Ta5Co in C2/m, #12 by HISS -> density of states within about 0.2 eV of the Fermi energy 0.513 states/eV per atom
In3AlAs3Sb in Pmm2, #25 by BEEF-vdW (remark: without LO-TO splitting) -> ω_max(Γ) 317 1/cm
LaYMn2Co2P4 in C222 by DFT (PBEsol) -> density of states within about 0.2 eV of the Fermi energy 0.457 states/eV per atom, Voigt–Reuss–Hill shear modulus 95.88 GPa, E_Hill 233.6 GPa, ν_VRH 0.218, longitudinal wave speed cL in a polycrystal 6.313 km s⁻¹, S-wave velocity of the polycrystalline material 3.790 km s⁻¹
TaRhNiCu in I-4m2, #119 by r2SCAN+rVV10 -> cell volume per atom 13.1 Å³ per atom
RbAgZnO2 in I4mm, #107 by HSE06 hybrid DFT -> calculated energy gap 1.01 eV
YWO4 in Cmmm, #65, (001) biaxial strain, ε = -2% by AM05 -> density of states within about 0.2 eV of the Fermi energy 0.396 states/eV per atom
TaPd2Zn in P4/mmm, #123 by DFT (PBEsol) -> bulk elastic modulus 194 GPa
YHfP2 in R-3m, #166 by rMS-RPBEl -> heat of formation -1.47 eV/atom
Sc2SbSe in R3m, #160 by DFT-LDA -> density of states within about 0.2 eV of the Fermi energy 0.624 states/eV per atom, mean Fermi speed 3.041 10⁵ m/s
lutetium(III) fluoride in Pm-3m, #221, initially R-3c by PET-OMat-S (machine-learned potential) -> energy relative to the Pm-3m phase 0.00 meV per atom
tellurium(VI) oxide in R-3c, #167, -1.6% [0001] uniaxial strain by r2SCAN meta-GGA -> cell volume per atom 11.5 Å³ per atom; vs experiment: unstrained TeO3 (R-3c): volume 11.35 Å³/atom (diffraction)
MgAgGaSe3 in Cm, #8 by r2SCAN0 -> calculated energy gap 2.24 eV